Simulation summary

alpha-Zr (P63/mmc) (at 6 GPa) was studied in PBEsol, where its density of states within about 0.2 eV of the Fermi level equals 1.010 states/eV per atom, its mean Fermi velocity equals 3.573 10⁵ m/s, its Drude plasma energy (mean over directions) equals 4.530 eV, its Drude plasma energy (in the basal plane) equals 4.295 eV, its Drude plasma energy (along c) equals 4.966 eV and its resistivity times mean free path, ρλ (mean over directions) equals 10.96 10⁻¹⁶ Ω m².
intermetallic Ti<sub>2</sub>AgAl (I4/mmm) was studied in PBE, where its density of states within about 0.2 eV of the Fermi level equals 1.028 states/eV per atom, its mean Fermi velocity equals 3.320 10⁵ m/s, its spin polarisation near the Fermi level equals -9.13 % and its largest spin moment on one atom equals 0.363 μB.
intermetallic W<sub>2</sub>RuCu (I4/mmm) was studied in WC, where its density of states within about 0.2 eV of the Fermi level equals 0.817 states/eV per atom and its mean Fermi velocity equals 3.405 10⁵ m/s.
WC-type NbN (at 1.5 GPa) was studied in PBEsol, where its density of states within about 0.2 eV of the Fermi level equals 0.119 states/eV per atom, its Drude plasma energy (mean over directions) equals 1.673 eV, its Drude plasma energy (in the basal plane) equals 1.786 eV, its resistivity times mean free path, ρλ (mean over directions) equals 56.17 10⁻¹⁶ Ω m², its resistivity times mean free path, ρλ (in the basal plane) equals 50.22 10⁻¹⁶ Ω m² and its resistivity times mean free path, ρλ (along c) equals 73.64 10⁻¹⁶ Ω m². Experiment gives NbN (Fm-3m) a plasma energy of 10.6 eV (film, ellipsometry).
Within LDA (VWN), intermetallic IrCu (P-6m2) is found to have a density of states within about 0.2 eV of the Fermi level of 1.186 states/eV per atom, a mean Fermi velocity of 3.026 10⁵ m/s, a Drude plasma energy (mean over directions) of 6.062 eV, a Drude plasma energy (in the basal plane) of 6.749 eV, a Drude plasma energy (along c) of 4.376 eV and a resistivity times mean free path, ρλ (mean over directions) of 6.412 10⁻¹⁶ Ω m².
Within LDA, LaTe (Fm-3m) (on the lattice of InTe) is found to have a density of states within about 0.2 eV of the Fermi level of 0.576 states/eV per atom and a mean Fermi velocity of 7.452 10⁵ m/s.
intermetallic AlCoCu<sub>2</sub> (P4mm) was studied in PBE, where its density of states within about 0.2 eV of the Fermi level equals 0.510 states/eV per atom, its mean Fermi velocity equals 3.557 10⁵ m/s, its spin polarisation near the Fermi level equals 10.34 % and its largest spin moment on one atom equals 0.166 μB.
Within PBE, Ag (+3% shear, axes [110] and [001]) is found to have a density of states within about 0.2 eV of the Fermi level of 0.261 states/eV per atom, a mean Fermi velocity of 14.18 10⁵ m/s, a Drude plasma energy (mean over directions) of 9.227 eV and a resistivity times mean free path, ρλ (mean over directions) of 8.359 10⁻¹⁶ Ω m². In the lab, unstrained Ag (Fm-3m) shows a plasma energy of 9.1 eV (300 K, infrared Drude fit).
Ta3Ru2Al (P4/mmm) was studied in r2SCAN, where its density of states within about 0.2 eV of the Fermi level equals 0.596 states/eV per atom, its Drude plasma energy (mean over directions) equals 3.888 eV, its Drude plasma energy (in the basal plane) equals 4.554 eV, its Drude plasma energy (along c) equals 1.964 eV, its resistivity times mean free path, ρλ (mean over directions) equals 14.50 10⁻¹⁶ Ω m² and its resistivity times mean free path, ρλ (in the basal plane) equals 10.64 10⁻¹⁶ Ω m².
the tungsten molybdenum silicide WMoSi (R3m) was studied in WC, where its density of states within about 0.2 eV of the Fermi level equals 1.048 states/eV per atom and its mean Fermi velocity equals 3.844 10⁵ m/s.
Within WC, the sodium aluminum germanide NaAlGe (P4/nmm) (remark: doubtful) is found to have a density of states within about 0.2 eV of the Fermi level of 0.143 states/eV per atom.
Within WC, SbAl (Pmmn) is found to have a density of states within about 0.2 eV of the Fermi level of 0.436 states/eV per atom and a mean Fermi velocity of 8.811 10⁵ m/s.